Simulation summary

NaCd11In2 (Ibam) was studied in r2SCAN, where its D_calc equals 7.28 g/cc, its E_hull (compound itself excluded from the hull) equals 30 meV atom⁻¹, its E_coh equals 1.28 eV/atom and its N(EF) equals 0.25 per eV per atom. zinc-blende ZnTe was studied in r²SCAN+rVV10, where its calculated band gap equals 1.84 eV. In experiments on ZnTe (F-43m), the band gap is 2.25 eV (cubic, 300 K). Within HSE06, ordered CaHf0.5Zr0.5S3 (P2_1/c, No. 14) is found to have a calculated smallest valence-to-conduction band separation at the same k-point of 2.16 eV and a calculated electronic band gap Eg with SOC included of 2.12 eV. MnTe2 (P-3m1, No. 164) was studied in r2SCAN, where its E_form equals -0.40 eV/atom. Experiment gives MnTe2 (Pa-3) a formation enthalpy of -124.7 kJ/mol, or -0.4308 eV/atom (powder, 298 K, EMF with liquid electrolyte). Pt2MgBaO6 (P-31m, No. 162) was studied in HSE06, where its calculated smallest valence-to-conduction band separation at the same k-point equals 4.12 eV. AlS (P6_3/mmc, No. 194) was studied in time-dependent r²SCAN, where its TDDFT principal electron energy-loss peak position equals 17.3 eV. Within r²SCANh, GaGe2Si2As (P2_12_12_1, No. 19) is found to have an electronic dielectric constant of 11.46, a lowest Γ-point optical vibrational wavenumber of 55 cm^-1 and a max. Gamma-point phonon frequency (incl. LO/TO splitting) of 414 cm^-1. Within r2SCAN, InGa3N4 (Cm) is found to have a κL along a at 300 K (BTE, r2SCAN) of 69.83 W m-1 K-1, a b-axis κl at T = 300 K obtained by solving the BTE with the r²SCAN functional of 94.55 W m-1 K-1, a κph ∥ c (300 K, BTE, r2SCAN) of 76.02 W m-1 K-1, a κ-weighted median phonon MFP (r2SCAN, BTE, 300 K) of 308.3 nm, a directionally averaged lattice thermal conductivity κl at 300 K for a monoisotopic composition (Peierls–Boltzmann equation, r2SCAN) of 86.38 W m-1 K-1 and a proportion of heat-carrying phonon scattering due to four-phonon interactions in an r2SCAN BTE calculation at 300 K of 4.5 %. Measurements on In0.25Ga0.75N (alloy, P63mc) find a thermal conductivity of 2.8 W/(m K) (film, 608 nm, 295 K, time-domain thermoreflectance). Within r2SCAN, B3 AlP is found to have a magnetic moment of 0.00 Bohr magnetons per atom. Within HSE06, AlGa2P3 (Pmma, No. 51) is found to have a calculated smallest valence-to-conduction band separation at the same k-point of 1.14 eV. Ta2Ni4Pt (C2/m) was studied in r2SCAN, where its D_calc equals 14.32 g/cc, its E_hull (compound itself excluded from the hull) equals 60 meV atom⁻¹, its E_coh equals 6.13 eV/atom and its N(EF) equals 0.42 per eV per atom. Ni6CoFe (Fm-3m, No. 225) was studied in r2SCAN, where its average volume per atom equals 10.7 Å3/atom.